DFT results

MgHf12InGe4C6 in P-6 by r²SCAN → D$_{calc}$ 11.12 g cm⁻³, cohesive energy per atom 6.71 eV atom⁻¹, total density of states (TDOS) at E$_{F}$ 0.35 per eV per atom
Pt$_{3}$Te in I4/mmm by r2SCAN+rVV10 → volume per atom 19.2 Å³/atom
CdSe$_{3}$I$_{2}$ (10-1) surface in P-1 by r²SCAN → surface energy per unit area 0.05 J/m²
full-Heusler Ni$_{2}$ZrSn (331) surface, no spin by r²SCAN → WF 4.26 eV
NaFeAs$_{2}$O$_{7}$ in C2 by r2SCAN+U → formation energy per atom -1.65 eV atom⁻¹
Ca$_{15}$Eu(O$_{2}$)$_{16}$ in Amm2 by r²SCAN (remark: the magnetic order is undecided) → net spin moment 0.15 μ_B/atom
Mo6Ni3GeN2 in C2, neutral N vacancy by r²SCAN → M$_{tot}$(with vacancy) − M$_{tot}$(pristine) 0.00 μB
Th3Rh3Sb4 in I-43d, (110) surface by RPBE → adsorption energy of atomic carbon at the GGA-RPBE level 2.94 eV
VReN3 in Cmcm, (041) surface by r²SCAN → WF 4.54 eV
BaPb$_{2}$F$_{6}$ in Immm, element: F, temperature: 800, vacancies: 0 by PET-MAD corrected by r2SCAN+U, by classical dynamics → log10 tracer self-diffusion coefficient of fluorine at 800 K with no defects introduced (DFT-corrected force-field MD, value or upper bound) -5.21 cm²/s, log₁₀ σ_F (ionic, 800 K, perfect crystal, value or upper limit) -0.20 log₁₀ of S/cm
Sc$_{3}$Zr$_{6}$Hg$_{4}$B$_{16}$ in P3m1 by r²SCAN → volume per atom 12.5 Å³/atom
Na2Zn7Sn2As8 in Pmmn by r2SCAN+rVV10 → G 31 GPa, Young's modulus 80 GPa
vanadium pentoxide in Pnma by HSE06+D3 → volume per atom 12.0 Å³/atom [lab value: V2O5 (Pmmn): volume 12.91 Å³/atom (diffraction)]
beta-tin tungstate by r²SCAN → calculated bandgap energy 3.98 eV [lab value: optical gap 2.91 eV (β, powder, microcubes)]
antimony telluride in Pnma by r2SCAN+rVV10 → formation energy per atom -0.10 eV atom⁻¹ [lab value: Sb2Te3 (rhombohedral, R-3m): formation enthalpy -56.5 kJ/mol (298 K)]
Ba$_{2}$MgB$_{6}$O$_{12}$ in R-3 by HSE06 → calculated bandgap energy 7.19 eV [lab value: optical gap 6.97 eV (single crystal, UV transmission cut-off)]